Computed values

In the lab, RuP2 (Pnnm) shows a = 5.117, b = 5.891, c = 2.871 Å (diffraction, on the paper's own axes). In the lab, RuP2 (loellingite, Pnnm) at ambient pressure shows a density of 6.256 g/cm³ (298 K).
Task: estimate the DFT-PBEsol result for marcasite RuP2 (at 4 GPa).
Answer: lattice parameter along the a axis 5.088 angstrom, unit-cell edge length b 5.848 angstrom, c 2.840 angstrom, ρ_calc 6.408 g/cc, mean distance to the closest neighbouring atom 2.260 angstrom and shortest bond length from Ru to its first coordination sphere 2.324 angstrom

Measurements on AgNbO3 (phase not stated) find a density of 6.8 g/cm³ (theoretical (X-ray) density).
Task: estimate the DFT-PBEsol result for orthorhombic AgNbO3 in Cmcm, orthorhombic.
Answer: lattice parameter along the a axis 7.738 angstrom, unit-cell edge length b 7.819 angstrom, c 7.839 angstrom, ρ_calc 6.968 g/cc, mean distance to the closest neighbouring atom 2.075 angstrom and minimum nearest-neighbour distance for Ag 2.350 angstrom

Task: estimate the DFT-PBE result for orthorhombic TiTaAl4 in Amm2, orthorhombic (-1% biaxial strain in the (010) plane).
Answer: lattice parameter along the a axis 3.962 angstrom, unit-cell edge length b 3.959 angstrom, c 12.13 angstrom, ρ_calc 5.880 g/cc, mean distance to the closest neighbouring atom 2.721 angstrom and shortest bond length from Ta to its first coordination sphere 2.743 angstrom

Task: estimate the DFT-PBEsol result for rhombohedral Ga5PAs4 in R3m, rhombohedral (+0.5% biaxial strain in the (0001) plane).
Answer: lattice parameter along the a axis 3.991 angstrom, c 48.51 angstrom, ρ_calc 5.056 g/cc, mean distance to the closest neighbouring atom 2.426 angstrom, shortest bond length from P to its first coordination sphere 2.359 angstrom and longest P–neighbour distance in the first coordination sphere 2.416 angstrom